{"compound": "Mg2ZrTiO6", "space_group": "C2/m", "method": "DFT-r2SCAN", "calculated VBM–CBM gap [eV]": 2.7}
{"compound": "C3Hf2Nb", "space_group": "C2/m, #12", "method": "PBEsol+DMFT", "calculated VBM–CBM gap [eV]": 0.0}
{"compound": "Pt2SrY", "space_group": "Amm2, #38", "system": "on the lattice of CaYPt2", "method": "DFT-HSE06", "calculated VBM–CBM gap [eV]": 0.0}
{"compound": "Sc7AlN8", "space_group": "P4/mmm", "method": "DFT-HSE06", "calculated VBM–CBM gap [eV]": 1.0}
{"compound": "Rh2Co3Ni", "space_group": "C2/m", "system": "-1% uniaxial strain along [001]", "method": "DFT-PBEsol", "calculated VBM–CBM gap [eV]": 0.0}
{"compound": "TiMo5Sb2", "space_group": "P-4m2", "method": "DFT-r2SCAN", "calculated VBM–CBM gap [eV]": 0.0}
{"compound": "CN5Nb6", "space_group": "P-31m, #162", "method": "vdW-DF-cx", "calculated VBM–CBM gap [eV]": 0.0}
{"compound": "Se5Sn4Sr", "space_group": "Immm, #71", "method": "OFR2", "calculated VBM–CBM gap [eV]": 0.3}
{"compound": "FeSi-type GeRu", "measured": "band gap = 0.15 eV (B20 cubic, ceramic, electrical resistivity)", "method": "DFT-HSE06", "calculated VBM–CBM gap [eV]": 0.6}
{"compound": "BiLaNi", "space_group": "F-43m, #216", "system": "+3.6% shear strain between [001] and [110]", "method": "DFT-HSE06", "calculated VBM–CBM gap [eV]": 0.5}
{"compound": "SnTa", "space_group": "I4/mmm, #139", "method": "DFT-HSE06", "calculated VBM–CBM gap [eV]": 0.0}
{"compound": "O3PbZn", "space_group": "R32, #155", "method": "DFT-HSE06", "calculated VBM–CBM gap [eV]": 1.1}
{"compound": "NiAs-type BeTe", "space_group": "P63/mmc", "measured": "BeTe (zinc blende, F-43m): band gap = 2.8 eV (300 K, indirect, optical reflection)", "method": "DFT-HSE06", "calculated VBM–CBM gap [eV]": 0.0}
{"compound": "InPPd5", "space_group": "P4/mmm, #123", "system": "on the lattice of Ni5InP", "method": "DFT-PBEsol", "calculated VBM–CBM gap [eV]": 0.0}
{"compound": "AsBeCs", "space_group": "C2/m, #12", "method": "GW (G0W0 from PBE)", "calculated VBM–CBM gap [eV]": 2.5}
{"compound": "Sc3Zn", "space_group": "I4/mmm, #139", "method": "AM05", "calculated VBM–CBM gap [eV]": 0.0}
{"compound": "HfTi4S10", "space_group": "C2/m", "method": "GW (G0W0 from r2SCAN)", "calculated VBM–CBM gap [eV]": 1.0}
{"compound": "As3B4GaPSb", "space_group": "P1, #1", "system": "-0.8% uniaxial strain along [100]", "method": "SG4", "calculated VBM–CBM gap [eV]": 0.7}
{"compound": "GeHf2", "space_group": "I4/mcm, #140", "system": "+4.5% shear strain between [001] and [110]", "measured": "unstrained GeHf2 (I4/mcm): band gap = 0 eV (metallic, no gap)", "method": "AM05", "calculated VBM–CBM gap [eV]": 0.0}
{"compound": "Al2Au3In", "space_group": "P4/mmm, #123", "method": "HSE12s", "calculated VBM–CBM gap [eV]": 0.0}
{"compound": "Mg6O8Zr", "space_group": "Fm-3m, #225", "method": "RS-DDH", "calculated VBM–CBM gap [eV]": 7.5}
{"compound": "Rb2K3AgO2Te", "space_group": "Pmm2", "method": "DFT-HSE06", "calculated VBM–CBM gap [eV]": 2.6}
{"compound": "Sr2AgAuPSb", "space_group": "Cm", "method": "HSE12s", "calculated VBM–CBM gap [eV]": 0.0}
{"compound": "BrCd3I2P", "space_group": "Pm, #6", "system": "-1.5% uniaxial strain along [010]", "method": "DFT-HSE06", "calculated VBM–CBM gap [eV]": 2.0}